At the PET-OMat-S (machine-learned potential) level, ZrNb3MoN5 (Imm2) shows a volume of 11.1 Å³ per atom.
At the PET-MAD-S 1.6 (machine-learned potential) level, lutetium copper mercury arsenide (LuCuHgAs2) (No. 156) shows a volume of 21.9 Å³ per atom.
At the r²SCAN+rVV10 level, WZrTiSe6 (Cm) shows a volume of 22.5 Å³ per atom.
At the r²SCAN+D3(BJ) level, cadmium telluride (CdTe) (No. 166) shows a volume of 32.7 Å³ per atom. When CdTe (F-43m) is measured, the volume is 34.01 Å³/atom (diffraction).
At the r²SCAN level, LuSeO3F (No. 2) (-0.5% biaxial strain in the (001) plane) shows a volume of 15.4 Å³ per atom.
According to r²SCAN+rVV10, α-Cr has a volume of 11.1 Å³ per atom. In experiments on it, the volume is 11.99 Å³/atom (diffraction).
At the GGA-PBEsol level, titanium palladium gallium antimonide (Ti2Pd2GaSb) (No. 40) (at 2.5 GPa) shows a volume of 17.9 Å³ per atom.
According to MACE-MPA-0 (machine-learned potential), Ca2Ru2Zn intermetallic (No. 71) has a volume of 21.3 Å³ per atom.